First-principles data

crystal & symmetry & theory & cell volume per atom [A^3/atom] & lab value \\
\hline
Li$_3$YAs$_2$ & P$\bar{3}$m1 & r2SCAN meta-GGA & 17 & - \\
α-UO$_3$ & P$\bar{3}$m1 & r2SCAN+rVV10 & 13 & UO3 (Pm-3m): volume = 18.06 Å³/atom (diffraction) \\